Computed values

Within PET-OMAD-S (machine-learned potential), rock-salt TaC (Fm-3m) (+1.6% biaxial strain in the (001) plane) (remark: without LO-TO splitting) is found to have a highest-frequency Γ mode without LO–TO splitting of 587 cm-1.
tetragonal ordered Ga0.5Al0.5Sb (P-4m2) (+2.25% biaxial strain in the (001) plane) was studied in DFT-PBEsol (remark: without LO-TO splitting), where its highest-frequency Γ mode without LO–TO splitting equals 314 cm-1.
Within DFT-PBEsol, zinc-blende ZnSe (F-43m) (+1.6% biaxial strain in the (001) plane) (remark: without LO-TO splitting) is found to have a highest-frequency Γ mode without LO–TO splitting of 205 cm-1. In experiments on unstrained ZnSe (zinc blende, F-43m), the highest zone-centre phonon is 205 cm⁻¹ (powder, 300 K, Raman scattering).
AgCuAl3 (P3m1) was studied in DFT-PBEsol (remark: without LO-TO splitting), where its highest-frequency Γ mode without LO–TO splitting equals 336 cm-1.
Within PET-MAD-S 1.6 (machine-learned potential), trigonal ordered Hg0.5Mg0.5S (P3m1) (remark: without LO-TO splitting) is found to have a highest-frequency Γ mode without LO–TO splitting of 327 cm-1.
tetragonal Nb3Al5 (P4/mmm) was studied in DFT-PBEsol (remark: without LO-TO splitting), where its highest-frequency Γ mode without LO–TO splitting equals 332 cm-1.
trigonal Pb2CdTe3 (P-3m1) was studied in PET-OMat-S (machine-learned potential) (remark: without LO-TO splitting), where its highest-frequency Γ mode without LO–TO splitting equals 111 cm-1.
cubic LiTlGe (F-43m) was studied in DFT (LDA) (remark: without LO-TO splitting), where its highest-frequency Γ mode without LO–TO splitting equals 229 cm-1.
tetragonal HfPd2Si2 (I4/mmm) was studied in PET-OMAD-S (machine-learned potential) (remark: without LO-TO splitting), where its highest-frequency Γ mode without LO–TO splitting equals 567 cm-1.
Within SevenNet-0 (machine-learned potential), cubic ordered IrGe0.5Si0.5 (Fm-3m) (remark: without LO-TO splitting) is found to have a highest-frequency Γ mode without LO–TO splitting of 124 cm-1.
Heusler TiCu2In (Fm-3m) was studied in PET-OMAD-S (machine-learned potential) (remark: without LO-TO splitting), where its highest-frequency Γ mode without LO–TO splitting equals 214 cm-1.
Within PET-OMAD-S (machine-learned potential), tetragonal GaYN2 (P-4m2) (remark: without LO-TO splitting) is found to have a highest-frequency Γ mode without LO–TO splitting of 591 cm-1.